First-principles data

| Crystal | Symmetry | Case | Functional | Remark | Result | expt. |
|---|---|---|---|---|---|---|
| pyrargyrite Ag3SbS3 | - | at 0.5 GPa | HSE06 | - | calculated minimum direct band gap 2.284 eV | - |
| TaSbO5 | I4mm, no. 107 | - | SCAN | - | calculated energy band gap 2.27 eV | - |
| PdNiGeSi | Pm, no. 6 | ε_biax = +1.5% in the (001) plane | PET-OMat-S (machine-learned potential) | - | strain energy per atom 3.508 meV/atom; mean biaxial stress (tension positive) 2.578 GPa | - |
| 4H-Si | - | - | PBEsol | - | atomic volume 20.1 A^3/atom | Si (Fd-3m): volume = 20.02 Å³/atom (300 K, diffraction) |
| Cs2S | Pnma, no. 62 | - | HSE06@PBE | - | calculated minimum direct band gap 3.349 eV | - |
| In2GaAl3P2N4 | P1 | - | PBE | - | length of lattice vector a 5.663 Å; lattice parameter b 6.034 Å; lattice constant c 6.088 Å; crystal density 4.548 g/cm³; mean nearest-neighbor separation 2.048 Å; shortest bond length from Ga to its first coordination sphere 1.950 Å | - |
| WMoCo2Al4 | Pmm2, no. 25 | (001) in-plane biaxial strain of +1%, no out-of-plane cell relaxation | PBE | not the ground state | electronic density of states near the Fermi level (within about 0.2 eV) 0.816 states/eV per atom; near-EF spin polarization 4.48 %; largest atomic spin magnetic moment 1.110 μ_B; strain energy per atom 3.101 meV/atom; mean biaxial stress (tension positive) 3.563 GPa | - |
| Hf2SnSiO8 | Imm2, no. 44 | - | RPBE | doubtful: it includes the strain energy of another functional's geometry | formation energy from the elements -2.45 eV/atom | - |
| ZrGe3O8 | C222 | - | MACE-MPA-0 (machine-learned potential) | - | atomic volume 11.9 A^3/atom | - |
| MnCl3 | P3212, no. 153 | - | PBE0 | not the ground state | largest atomic spin magnetic moment 3.739 μ_B | - |
| B2NP | R-3m, no. 166 | - | r²SCAN | - | electronic density of states near the Fermi level (within about 0.2 eV) 0.230 states/eV per atom; average band velocity magnitude at EF 10.78 10⁵ m/s | - |
| Ca2CoTe3O9 | P-1, no. 2 | - | PBE+U | - | formation energy from the elements -2.05 eV/atom | - |
| Ag2In | Pmm2 | - | PBE | - | electronic density of states near the Fermi level (within about 0.4 eV) 0.301 states/eV per atom | - |
| 3C-SiC | F-43m, no. 216 | ε_biax = +2% in the (111) plane | Tersoff (force field) | - | atomic volume 10.1 A^3/atom | unstrained SiC (F-43m): volume = 10.35 Å³/atom (diffraction) |
| B2NAs | P3m1, no. 156 | - | r²SCAN | - | formation energy from the elements 0.10 eV/atom | - |
| SnSSe | Cm | -2.4% biaxial strain in the (100) plane | PBE+D3(BJ) | - | length of lattice vector a 13.84 Å; lattice parameter b 3.668 Å; lattice constant c 8.544 Å; crystal density 5.406 g/cm³; mean nearest-neighbor separation 2.617 Å; shortest bond length from Sn to its first coordination sphere 2.566 Å | - |
| ZrSeS | Imma, no. 74 | lattice fixed to that of SnSeS | PBEsol | - | calculated energy band gap 0.00 eV | unstrained ZrSeS (alloy, P-3m1): band gap = 1.32 eV (optical absorption) |
| InSbSe3 | R3m, no. 160 | ε_biax = +0.75% in the (0001) plane | r2SCAN+D3(BJ) | - | length of lattice vector a 4.031 Å; lattice constant c 28.19 Å; crystal density 5.946 g/cm³; mean nearest-neighbor separation 2.763 Å; shortest bond length from In to its first coordination sphere 2.672 Å; largest In–ligand distance in the first coordination shell 2.920 Å | unstrained InSbSe3 (α, orthorhombic): density = 6.07 g/cm³ |
| In2Al2As2SbP | P1 | P1 order with 67% unlike pairs | MACE-MPA-0 (machine-learned potential) | - | compression modulus 61 GPa | - |
| BiNi6PO12 | F-43m | - | r²SCAN | - | magnetization M 0.50 Bohr magnetons per atom | - |
| MnCo4Ni3 | P-4m2, no. 115 | uniaxial strain ε = +2% along [001] | PBEsol | - | atomic volume 10.7 A^3/atom | - |
| MoWS3Se | Pm | - | r2SCAN+rVV10 | doubtful: it includes the strain energy of another functional's geometry | formation energy from the elements -0.95 eV/atom | - |
| Sr2TiSnO6 | P4/mmm, no. 123 | - | MS2 | - | atomic volume 12.7 A^3/atom | - |
| CoPd | R-3m | - | PBEsol | - | magnetization M 1.11 Bohr magnetons per atom | CoPd (phase not stated): saturation moment per atom = 1.16 μB |